Simulation summary

When O4 Ti1 V1 (I4̄m2) (Imm2 starting structure) is calculated with vdW-DF-C09, the calculated energy gap is 0.0 eV.
When B1 N2 Na3 (P2₁/c) ((100) biaxial strain, ε = +1.6%) is calculated with HSE06@PBE, the calculated energy gap is 2.8 eV.
We ran rev-vdW-DF2 on Ge2 Pd1 Pt5 Si1 (Amm2) ((001) biaxial strain, ε = +2.4%) and found that its calculated energy gap is 0.0 eV.
We ran r2SCAN on K2 Nb1 S6 Ta1 (R3m) (pressurized to 4 GPa) and found that its calculated energy gap is 0.4 eV.
When Na3SbS3 (R3c) is calculated with LDA, the calculated energy gap is 2.3 eV.
We ran GW (G0W0@PBE) on Mo1 S2 Se2 W1 (Cm) (-0.8% [010] uniaxial strain) and found that its calculated energy gap is 1.2 eV. In the lab, Mo1 S2 Se2 W1 (alloy, P63/mmc) shows an optical gap of 1.74 eV (nanostructure, UV-Vis absorbance).
We ran PBE on cubic KCdF3 (Pm-3m) and found that its calculated energy gap is 3.1 eV.
When Ga4 N6 Sc1 Y1 (Cm) ((100) biaxial strain, ε = -1.6%) is calculated with B3LYP, the calculated energy gap is 4.4 eV.
We ran PBE0 on ZnCr2O2Se2 (Cm) (no spin) (remark: doubtful: the step to a band edge, which was taken from another method's bands, may not hold here) and found that its calculated energy gap is 1.1 eV.
We ran r²SCAN+D3(BJ)-ATM on Al2 La1 O6 Sc1 (P4/mmm) and found that its calculated energy gap is 2.4 eV.
When Al2 Hf1 O6 Pb1 (Imm2) is calculated with PBEsol, the calculated energy gap is 3.1 eV.
When Hf1 S1 Se1 (P3m1) is calculated with GW (G0W0@PBE), the calculated energy gap is 1.5 eV.
We ran PBE+D3(BJ) on ordered In₀.₅Ga₀.₅Se (P3̄m1) ((0001) biaxial strain, ε = +2.4%) and found that its calculated energy gap is 0.0 eV.
When Au2 Cu1 Sn3 (P3̄m1) (-2% [11̄00] uniaxial strain) is calculated with r2SCAN, the calculated energy gap is 0.0 eV.
When Al1 In1 N8 Y6 (C2/m) ([100] axis strained by +1.5%, remaining dimensions unchanged) is calculated with PBEsol, the calculated energy gap is 0.7 eV.
We ran PBE on Bi1 Ge2 Sb1 Te5 (P1) (56% unlike-species pairs, P1 ordering) and found that its calculated energy gap is 0.2 eV.
We ran PBEsol on Mo6 Nd1 Te8 (R3̄) (lattice parameters set to NdMo₆Se₈ values) and found that its calculated energy gap is 0.0 eV.
We ran HSE06@PBE on K2 Nb1 O6 Ta1 (P4/mmm) ((001) biaxial strain, ε = +1%) and found that its calculated energy gap is 3.4 eV. As measured, unstrained KTa0.5Nb0.5O3 (alloy) has a band gap of 3.6 eV.
When trigonal tellurium (+2.4% [11̄00] uniaxial strain) is calculated with PBEsol (remark: doubtful: the gap is so narrow that the bands may be crossed or inverted), the calculated energy gap is 0.0 eV. Experimentally, unstrained Te (P3121) has a band gap of 0.33 eV (298 K).
We ran optB86b-vdW on Al1 Ga3 In2 P6 (Cm) (+3% [010] uniaxial strain) and found that its calculated energy gap is 1.1 eV.
When Al3P2As (Imm2) (-1% uniaxial strain along [001]) is calculated with GW (G0W0@PBE), the calculated energy gap is 2.1 eV.
When LiGaS2 (P21) (+3.6% uniaxial strain along [100], other dimensions held) is calculated with HSE06@PBE, the calculated energy gap is 3.3 eV. In the lab, LiGaS2 (Pna21) shows an optical gap of 4.02 eV (at 80 K, from a Tauc plot of absorption, on a single crystal).
We ran GW (G0W0@PBE) on HfSiO4 (Cmmm) and found that its calculated energy gap is 3.8 eV. When HfSiO4 (amorphous) is measured, the band gap is 6.0 eV.
When Ga1 Si2 Ta1 (R3m) (pressurized to 8 GPa) is calculated with r2SCAN, the calculated energy gap is 0.0 eV.
When Li3 O12 Ta1 Te4 (P1) is calculated with PBE, the calculated energy gap is 3.1 eV.
When Ag1 Au2 In1 Sn1 (P3m1) (pressurized to 6 GPa) is calculated with LDA, the calculated energy gap is 0.0 eV.
When ordered Ga₀.₆₂₅Al₀.₃₇₅N (P3m1) (-0.5% [11̄00] uniaxial strain) is calculated with PBEsol, the calculated energy gap is 2.4 eV.
We ran HSE06@PBE on ordered GaSe₀.₅S₀.₅ (P3m1) (0% unlike-species pairs, P3m1 ordering) and found that its calculated energy gap is 1.9 eV.
We ran rev-vdW-DF2 on Na1 P1 S3 (C2/m) and found that its calculated energy gap is 1.9 eV.
When RuVNi2Si8 (P4/mmm) is calculated with BLYP, the calculated energy gap is 0.0 eV.
When Au1 O2 Rb3 (R3̄c) is calculated with HSE06@PBE, the calculated energy gap is 3.3 eV.
When defect chalcopyrite mercury gallium selenide ((110) biaxial strain, ε = -3%) is calculated with HSE06@PBE, the calculated energy gap is 1.7 eV. When unstrained HgGa2Se4 (I-4) is measured, the band gap is 1.95 eV (single crystal, photoelectric measurements).